Computed values

compound, space group, case, method, result, expt.
calcium gold carbide (Ca2AuC2), "C2/m, #12", -, PBE, density 4.94 g/cm³; energy above competing phases 157 meV/atom; cohesive energy 4.74 eV/atom; states at Fermi level 0.53 per eV per atom, -
iron germanide, "I-4m2, #119", nonmagnetic calculation, r²SCAN, volume 13.8 Å³ per atom, FeGe (P213): volume = 12.89 Å³/atom (diffraction)
cubic Co2NbSn, -, -, r²SCAN+rVV10, volume 14.5 Å³ per atom, volume = 14.56 Å³/atom (diffraction)
rubidium lithium cobalt fluoride (Rb2LiCoF6), "Fm-3m, #225", -, r²SCAN+U, net magnetic moment 0.00 μB per atom, -
S6Sn2Te, "P-31m, #162", -, r²SCAN+rVV10, volume 23.8 Å³ per atom, -
barium strontium tungsten oxide (Ba2SrWO6), "P2_1/c, #14", -, HSE06, calculated least direct gap 4.48 eV, -
lutetium palladium phosphide (LuPdP), "P-62m, #189", -, r²SCAN, density 10.13 g/cm³; energy above competing phases 19 meV/atom; cohesive energy 5.26 eV/atom; states at Fermi level 0.10 per eV per atom, -
Y2Cu2Tl intermetallic, "Cmmm, #65", -, r²SCAN, net magnetic moment 0.00 μB per atom, -
inverse spinel iron orthotitanate, "Imma, #74", -, r²SCAN+rVV10, mean voltage with Li down to 0.05 V 1.09 V; capacity for Li down to 0.05 V 959 mAh/g; change of volume with Li down to 0.05 V 79 %, -
LaOs4As12, Im-3, -, r²SCAN, net magnetic moment 0.00 μB per atom, -
wurtzite lithium bromide, "P6_3mc, #186", -, r²SCAN, volume 25.0 Å³ per atom, LiBr (Fm-3m): volume = 20.81 Å³/atom (diffraction)
AlB2-type vanadium diboride, -, -, the RPA on formation and cohesion (on PBE's orbitals), formation energy by the RPA -0.72 eV per atom; cohesive energy by the RPA 6.10 eV per atom, "formation enthalpy = -203.9 kJ/mol (hexagonal), cohesive energy = 6.43 eV per atom (hexagonal, atomization energy from thermochemical data at 298 K)"
Ac2Ge2F, Cmcm, -, r²SCAN, formation energy -1.74 eV per atom, -
protactinium uranium tungsten boride (PaUW2B6), "P-6m2, #187", -, PBE, calculated band gap 0.00 eV, -
Rb3(SO4)F, P-43m, -, r²SCAN, shear modulus 15 GPa; Young's modulus 40 GPa, -
rubidium niobium bromide (RbNbBr6), "R-3, #148", -, r²SCAN+rVV10, net magnetic moment 0.00 μB per atom, -